DFT results

- Cs2SiP2 (space group Ibam): GW (G0W0@r2SCAN) theoretical band gap 2.6 eV
- grumiplucite (Bi2HgS4) (space group C2/m): HSE06 hybrid DFT theoretical band gap 1.7 eV; vs experimental value: band gap 1.41 eV (powder, diffuse reflectance)
- K2NpS4 (space group I4/mmm): HSE06 hybrid DFT theoretical band gap 1.0 eV
- Ti2Ni12P7 (space group P-6): r2SCAN meta-GGA theoretical band gap 0.0 eV
- Rb2NiMnS4 (space group Fddd): HSE06 hybrid DFT theoretical band gap 0.0 eV
- HgGa2Cl8 (space group C2/m): HSE06 hybrid DFT theoretical band gap 4.0 eV
- RbGdBeF6 (space group P2_1/m): HSE06 hybrid DFT theoretical band gap 9.6 eV
- BiGeTe3 (space group P2_1/m): HSE06 hybrid DFT theoretical band gap 0.0 eV
- Rb2Li2USe4 (space group C2/m): HSE06 hybrid DFT theoretical band gap 2.7 eV
- RbAuBr3 (space group C2/m): r2SCAN+rVV10 theoretical band gap 0.4 eV
- HfNiC (space group P-62m): HSE06 hybrid DFT theoretical band gap 0.0 eV
- BaCrS2 (space group P4/nmm): HSE06 hybrid DFT theoretical band gap 1.1 eV
- Ti2Mn2Ir2AlSi (space group P-4m2): r2SCAN meta-GGA theoretical band gap 0.0 eV
- GdErCl6 (space group C2): HSE06 hybrid DFT (remark: 4f levels left out) theoretical band gap 5.8 eV
- Bi2Po2Se (space group R-3m): HSE06 hybrid DFT theoretical band gap 0.2 eV
- CsNaMg2As2 (space group P4mm): HSE06 hybrid DFT theoretical band gap 1.4 eV
- Fe2Rh5Pt5 (space group C2/m): r2SCAN meta-GGA theoretical band gap 0.0 eV
- troilite (FeS): HSE06 hybrid DFT theoretical band gap 2.3 eV; vs experimental value: band gap 0.1 eV (p-type)
- Cs2TeBr (space group Cmcm): HSE06 hybrid DFT theoretical band gap 0.0 eV
- Cs2BaCd2O4 (space group C2/m): HSE06 hybrid DFT theoretical band gap 2.8 eV
- Cs3Al2H9 (space group P6_3/mmc): HSE06 hybrid DFT theoretical band gap 4.3 eV
- Y2Rh3CuSi4 (space group P-4m2): HSE06 hybrid DFT theoretical band gap 0.0 eV
- Y2Co2GeSiC (space group Cm): HSE06 hybrid DFT theoretical band gap 0.0 eV
- Tl2AgCuSe4 (space group I-4): r2SCAN+rVV10 theoretical band gap 0.0 eV